Computed values

PBEsol predicts that monoclinic Li3Cu4NbO8 [C2/m, No. 12] (-1.2% strain applied along the [001] axis) has a lattice parameter along the a axis of 10.86 Å, a unit-cell edge length b of 5.666 Å, a length of lattice vector c of 5.760 Å, a volumetric mass density of 5.408 g/cc, a mean nearest-neighbour (NN) spacing of 1.983 Å and a minimum distance from O to its nearest neighbors of 1.945 Å. PBEsol predicts that tetragonal CuO [P4_2/mmc, No. 131] (+1.2% (001) biaxial strain) has a V/N of 10.9 Å3/atom. As measured, unstrained CuO (C2/c) has a volume of 10.11 Å³/atom (diffraction). LDA gives hexagonal Mg2MoN2F [P-6m2, No. 187] a DOS within ~0.2 eV of EF of 0.284 states/eV per atom. PBE gives argutite (GeO2) a V/N of 9.7 Å3/atom. Experiment gives GeO2 (P42/mnm) a volume of 9.26 Å³/atom (diffraction). PBEsol predicts that orthorhombic ordered In0.4Ga0.4Al0.2N [Imm2, No. 44] (+2% biaxial strain in (001), no Poisson relaxation) has an effective mass of electrons of 0.10 mₑ. PET-MAD-S 1.6 (machine-learned potential) predicts that PbMgS2 [R3m] has a lowest Γ-point phonon frequency excluding acoustic modes (imaginary reported as negative) of -28.14 cm⁻¹. r2SCAN gives Heusler Co2MnGa [Fm-3m, No. 225] a net spin moment of 1.09 μB per atom. Experiment gives it a saturation moment per atom of 1.012 μB (L21 full Heusler (Cu2MnAl type), magnetometry). r2SCAN predicts that rock-salt GeSe has a V/N of 22.2 Å3/atom. As measured, GeSe (Pnma) has a volume of 22.57 Å³/atom (diffraction). PET-OMat-S (machine-learned potential) gives rhombohedral LaBi2RuO6 [R3, No. 146] (remark: without LO-TO splitting) a highest-frequency Γ mode without LO–TO splitting of 561 cm⁻¹. PBE+U predicts that tetragonal Sr3CoO4F [I4/mcm, No. 140] has a calculated gap between occupied and unoccupied bands at the sampled k-points (may overestimate the band gap, reported as 0 below 0.1 eV) of 1.79 eV. GFN1-xTB (tight binding) predicts that rhombohedral ordered Sn0.25Si0.25Ge0.5 [R3m, No. 160] (-1% (10-10) biaxial strain) has a strain energy of 1.829 meV per atom and a mean biaxial stress (tension positive) of -1.170 GPa. LDA predicts that monoclinic TaNb2CN2 [C2, No. 5] (+2.4% (100) biaxial strain) has a mean biaxial stress (tension positive) of 14.21 GPa. GW (G0W0@LDA) predicts that cubic SnO2 [Fd-3m, No. 227] has a calculated electronic band gap of 4.26 eV. Measurements on SnO2 (phase not stated) find a band gap of 3.5 eV (approximate value, undoped n-type). r2SCAN+D3(BJ) gives BaMgS2 [R-3m] a mh* (harmonic average over directions) of 0.497 mₑ. PBE predicts that a nanosheet of ordered Sn0.75Ge0.25O has an ionisation energy of 5.35 eV. PBEsol gives calcite-type VBO3 (+2.4% (0001) biaxial strain) (remark: doubtful) a strain energy of 12.61 meV per atom. SevenNet-0 (machine-learned potential) gives Mg6Zn2Te7Se [Imm2] (-2.25% biaxial strain in the (001) plane) a V/N of 27.3 Å3/atom. SevenNet-l3i5 (machine-learned potential) gives tetragonal MnCoS [P4/nmm, No. 129] a total energy with respect to the F-43m-ordered phase of 48.76 meV per atom. PET-OMAD-S (machine-learned potential) predicts that hexagonal PbHCl [P6_3/mmc, No. 194] (remark: without LO-TO splitting) has a highest-frequency Γ mode without LO–TO splitting of 785 cm⁻¹. PBEsol gives cubic CaHF [F-43m, No. 216] a static εr of 8.6. PBE gives rhombohedral ordered Sc0.75In0.25N [R-3m, No. 166] a lattice parameter along the a axis of 3.240 Å, a length of lattice vector c of 31.45 Å, a volumetric mass density of 5.328 g/cc, a mean nearest-neighbour (NN) spacing of 2.270 Å, a minimum distance from N to its nearest neighbors of 2.249 Å and a d_max from N to its first coordination shell of 2.331 Å. LDA predicts that orthorhombic BiNbO4 [Cmmm, No. 65] has an effective mass of electrons of 0.53 mₑ. PBEsol predicts that tetragonal ordered Sn0.5Ge0.5O2 [I4_1md, No. 109] (-1.5% (001) biaxial strain) (remark: doubtful) has a static εr of 14.8. r2SCAN gives tetragonal Ca2ZrSnO6 [P4/mmm, No. 123] (remark: doubtful: it includes the strain energy of another functional's geometry) a formation energy of -2.91 eV/atom. PET-MAD-S 1.6 (machine-learned potential) predicts that YBa2Cu3O7 [Pmmm] (+0.5% biaxial strain in the (001) plane) has a V/N of 13.3 Å3/atom. Measurements on unstrained YBa2Cu3O7 (Pmmm) find a volume of 13.25 Å³/atom (diffraction). GW (G0W0@PBE) predicts that wurtzite GaN [P63mc] has a calculated smallest direct gap of 2.803 eV. When it is measured, the band gap is 3.5 eV (2H, 2 K, gap at Gamma). PBE gives rhombohedral Sr2CaGa3Si3H3 [R3, No. 146] a calculated smallest direct gap of 0.985 eV. GFN1-xTB (tight binding) gives SiGe [Cm] a polycrystalline transverse sound velocity of 3.306 km/s and a Debye temperature (elastic) of 385.2 K. r2SCAN+rVV10 predicts that trigonal LiHgB2C2 [P-3m1, No. 164] has a DOS within ~0.2 eV of EF of 0.226 states/eV per atom. PBEsol predicts that a sheet of BiTeCl has an E_vac − E_CBM of 4.26 eV. PBEsol predicts that a nanosheet of ordered W0.5Mo0.5Se1.5Te0.5 (ε = +1.5% along the shortest lattice translation, zero transverse strain) (remark: doubtful) has an E_vac − E_CBM of 4.02 eV. LDA gives SiSn [I-4m2] a DOS within ~0.2 eV of EF of 0.416 states/eV per atom and a Fermi velocity averaged over the Fermi surface of 12.16 10⁵ m/s.